First-principles data

Br replacing O (site 2 of 2) in Ca<sub>3</sub>WO<sub>6</sub> (tricalcium tungstate) (R-3, no. 148) (substitution level 1/24) was studied in r2SCAN, where its energy of substitution equals 3.64 eV.
ordered ScMnSi<sub>0.75</sub>Ge<sub>0.25</sub> (Pm, no. 6) was studied in r2SCAN, where its electronic density of states near the Fermi level (within about 0.4 eV) equals 0.700 states/eV per atom, its spin polarisation near the Fermi level equals -25.77 %, its maximum site-projected spin moment equals 3.713 μB and its mixing enthalpy with respect to Pnma ScMnSi and Pnma ScMnGe equals 0.575 meV/atom.
Within MS0, a Sc<sub>2</sub>AlN<sub>3</sub>(100) slab (P2<sub>1</sub>/m, no. 11) (film thickness 16.0 Å) (remark: doubtful: it includes the strain energy of another functional's geometry) is found to have a surface energy σ of 3.86 J/m^2.
Within TASK, a 2D sheet of MgPbBr<sub>4</sub> (P2/m, no. 10) (2L) is found to have an ionization potential (IP) of 7.12 eV.
Within PBEsol, a SrRh<sub>2</sub>(10-10) slab (P6<sub>3</sub>/mmc, no. 194) (film thickness 14.0 Å) is found to have an electronic density of states near the Fermi level (within about 0.2 eV) of 1.130 states/eV per atom.
In the lab, MnFeAs (P4/nmm) shows a volume of 14.00 Å³/atom (diffraction). MnFeAs (F-43m) was studied in PET-OMat-S (machine-learned potential), where its volume per atom equals 13.6 A^3/atom.
In the lab, GaSe (P-6m2) shows a bulk modulus of 34 GPa (give or take 2, by compression). GaSe (gallium monoselenide) (Cm, no. 8) was studied in PET-MAD-S 1.6+D3(BJ) (machine-learned potential), where its bulk modulus equals 33 GPa.
Within r2SCAN, a (100) slab of TaGeSb (film thickness ~7 Å, plane indexed on the ordered lattice, Zr replacing the outermost Ta atoms) is found to have an electronic density of states near the Fermi level (within about 0.2 eV) of 0.435 states/eV per atom.
A 2D sheet of BSe (boron monoselenide) (Fmm2, no. 42) (1-layer) was studied in HISS, where its theoretical energy band gap equals 3.88 eV.
Within PBEsol, Co<sub>3</sub>GaIn<sub>3</sub> (R-3m, no. 166) is found to have a magnetic moment per atom of 0.16 μ_B/atom.
Si replacing Li in cation-ordered rock-salt trilithium niobate (substitution level 1/12) was studied in HSE06, where its lattice parameter a equals 8.358 angstrom, its ⟨d⟩ from the doped site to its 6 NNs equals 1.894 angstrom and its change in cell volume per atom equals -1.143 %.
Within PBEsol, the (11-20) surface of MnHgSe2 (R-3m) (5.0 Å film) is found to have an electronic density of states near the Fermi level (within about 0.2 eV) of 0.253 states/eV per atom, a spin polarisation near the Fermi level of 57.12 % and a maximum site-projected spin moment of 2.919 μB.
The (11-20) surface of LaYCu2Si2 (P-3m1) (8.3 Å film) was studied in r2SCAN, where its mean nearest-neighbour distance equals 2.554 angstrom, its distance between the top and bottom atomic planes of the slab equals 6.207 angstrom and its shortest nearest-neighbor distance equals 2.345 angstrom.
Hf replacing Bi in ScBiSb<sub>2</sub>Te<sub>6</sub> (R3m, no. 160) (substitution level 1/4) was studied in HSE06+D3(BJ), where its theoretical widest DOS gap near the Fermi level E<sub>F</sub> equals 0.289 eV, its theoretical energy gap between occupied and unoccupied states equals 0.000 eV, its net spin magnetization integrated over the cell equals 1 μB and its maximum site-projected spin moment equals 0.318 μB.
Within r2SCAN+rVV10, I replacing S (site 3 of 3) in Rb<sub>2</sub>Ag<sub>4</sub>S<sub>3</sub> (C2/m, no. 12) (substitution level 1/12) is found to have an energy of substitution of 0.49 eV.
Al11InP2Sb10 (Amm2) was studied in r2SCAN, where its D<sub>calc</sub> equals 4.137 g/cm3, its mean nearest-neighbour distance equals 2.579 angstrom, its lattice parameter a equals 12.93 angstrom, its b lattice parameter equals 8.634 angstrom, its length of lattice vector c equals 12.16 angstrom and its mean nearest-neighbour (NN) distance of indium for a coordination number of 4 equals 2.722 angstrom.
wollastonite-type calcium metagermanate was studied in AM05, where its theoretical widest DOS gap near the Fermi level E<sub>F</sub> equals 3.730 eV and its theoretical energy gap between occupied and unoccupied states equals 3.730 eV.
BaAu4In6 (P-6m2) was studied in TM (remark: doubtful), where its electronic density of states near the Fermi level (within about 0.4 eV) equals 0.390 states/eV per atom.
Within WC, Sr<sub>2</sub>Pt<sub>4</sub>CuAl<sub>3</sub> (P-4m2, no. 115) is found to have an electronic density of states near the Fermi level (within about 0.4 eV) of 0.435 states/eV per atom.
Sr<sub>2</sub>CdO<sub>3</sub> (Immm, no. 71) was studied in r2SCAN, where its lattice parameter a equals 3.536 angstrom, its b lattice parameter equals 5.059 angstrom and its length of lattice vector c equals 10.51 angstrom.
Zr<sub>2</sub>PS<sub>2</sub> (R-3m, no. 166) was studied in rVV10, where its electronic density of states near the Fermi level (within about 0.4 eV) equals 0.357 states/eV per atom.
Experiment gives undoped SiO2 (phase not stated) a band gap of 9.0 eV (indirect). Within HSE06, Cr replacing Si (site 1 of 2) in keatite (silicon(IV) oxide) (P4<sub>3</sub>2<sub>1</sub>2, no. 96) (substitution level 1/12) is found to have a theoretical widest DOS gap near the Fermi level E<sub>F</sub> of 4.165 eV, a theoretical energy gap between occupied and unoccupied states of 4.165 eV, a net spin magnetization integrated over the cell of 2 μB and a maximum site-projected spin moment of 1.603 μB.
Within v2-sregTM, Lu replacing Nb in C15 NbCo<sub>2</sub> (substitution level 1/8) is found to have a spin polarisation near the Fermi level of -6.88 % and a maximum site-projected spin moment of 1.287 μB.
Br substituting for Te (next to 2 Cu and 2 Zr) in Cu2ZrTe3 (C2/m) (1 in 12) was studied in r2SCAN, where its energy of substitution equals -0.03 eV.
Ti<sub>3</sub>MoPt (Cmcm, no. 63) was studied in r2SCAN+SOC (remark: doubtful: it includes the strain energy of another functional's geometry), where its ΔE<sub>f</sub> equals -0.58 eV per atom.
Within r2SCAN, a Zr<sub>4</sub>IrPt(101) slab (P4/mcc, no. 124) (film thickness 6.3 Å) is found to have a work function of 3.72 eV.
V<sub>3</sub>CrMn (Cmcm, no. 63) was studied in r2SCAN-L, where its theoretical energy band gap equals 0.00 eV.
Within GAM, an IrGeP(110) slab (Pmn2<sub>1</sub>, no. 31) (film thickness 10.1 Å) is found to have a theoretical energy band gap of 0.00 eV.
Within r2SCAN, Mg<sub>2</sub>Y<sub>3</sub>In (P4/mmm, no. 123) is found to have a theoretical energy band gap of 0.00 eV.
Si<sub>10</sub>C<sub>9</sub>Br (Cm, no. 8) (dopants close together) was studied in LDA (remark: doubtful: it includes the strain energy of another functional's geometry), where its pairwise interaction energy ΔE<sub>int</sub> (positive = repulsive) equals -0.753 eV.
Within LDA, a neutral Rh antisite on the Al site (site 4 of 4) in Rh<sub>2</sub>Ni<sub>5</sub>Al<sub>7</sub> (P2/m, no. 10) (28-atom simulation cell) is found to have an electronic density of states near the Fermi level (within about 0.4 eV) of 0.515 states/eV per atom.
Within HSE06, Mg<sub>2</sub>Y<sub>3</sub>Ag (P4/mmm, no. 123) is found to have an electronic density of states near the Fermi level (within about 0.4 eV) of 0.716 states/eV per atom.